Computed values

Task: estimate the HSE06 result for BaAg2SnO4 (space group I222).
Answer: theoretical smallest direct gap 2.288 eV, shear modulus (Hill average) 18.48 GPa, Young's modulus (Hill average) 50.76 GPa, Poisson's ratio (Hill average) 0.373, longitudinal speed of sound in a polycrystal 3.714 km/s and transverse speed of sound in a polycrystal 1.670 km/s

Task: estimate the LDA result for C1 F1 K1 O3 Sr1 (space group P-6m2).
Answer: volume 15 Å³ per atom
When it is measured, the volume is 16.07 Å³/atom (293 K, diffraction).

Task: estimate the r²SCAN result for Sn2SeS3 (space group R-3m).
Answer: volume 25 Å³ per atom

Q: What does TPSS give for Ag1 Au1 La1 Pd1 (space group Pmmm)?
A: The formation energy is -0.4 eV per atom.

Task: estimate the HSE06 result for Ga1 Hf1 Ni2 (space group Fm-3m) (lattice fixed to that of TiNi2Ga) (remark: doubtful: the cells may be in different spin or electronic states, so their differences needn't come from the stated change).
Answer: net magnetic moment 0.1 μB per atom

Task: estimate the LDA result for C1 N2 Ti1 V2 (space group I4mm).
Answer: density of states within about 0.2 eV of the Fermi level 0.551 states/eV per atom

Task: estimate the r²SCAN+rVV10 result for CoPdAg2In (space group P3m1) (+2.4% biaxial strain in the (0001) plane).
Answer: theoretical band gap 0.0 eV

Task: estimate the r²SCAN result for Ba2 I2 Mg1 Se2 (space group I4/mmm) (lattice fixed to that of Ba2MgS2I2).
Answer: static dielectric constant 15

Q: What does PBEsol give for Na1 Pt2 S3 (space group R-3m)?
A: The bulk modulus is 40 GPa.

Task: estimate the PET-OMat-S (machine-learned potential) result for Pt1 Ta1 (space group P4/nmm).
Answer: volume 17 Å³ per atom

Task: estimate the PET-OMat-S (machine-learned potential) result for K2Sr2AsP (space group P-4m2).
Answer: lowest optical phonon at the zone centre (negative if imaginary) 64.50 cm⁻¹

Task: estimate the r²SCAN result for Ba4 Bi4 In1 Tl3 (space group Cm).
Answer: formation energy -0.8 eV per atom

Q: What does MACE-MPA-0 (machine-learned potential) give for As5 B1 Ga4 (space group R3m)?
A: The volume is 22 Å³ per atom.

Q: What does HSE12s give for Ba3 Bi2 (space group P-3m1) (lattice fixed to that of Sr3Bi2)?
A: The lowest optical phonon at the zone centre (negative if imaginary) is 54.35 cm⁻¹.

Q: What does PET-OMAD-S (machine-learned potential) give for As1 Ba1 Li1 (space group P-6m2)?
A: The formation energy is -1.0 eV per atom.

Task: estimate the PBEsol result for Hf1 Li1 Zn1 (space group P-6m2).
Answer: density of states within about 0.2 eV of the Fermi level 0.602 states/eV per atom, mean Fermi velocity 3.452 10⁵ m/s, shear modulus (Hill average) 42.16 GPa, Young's modulus (Hill average) 106.6 GPa, elastic constant C11 145.9 GPa and elastic constant C12 32.12 GPa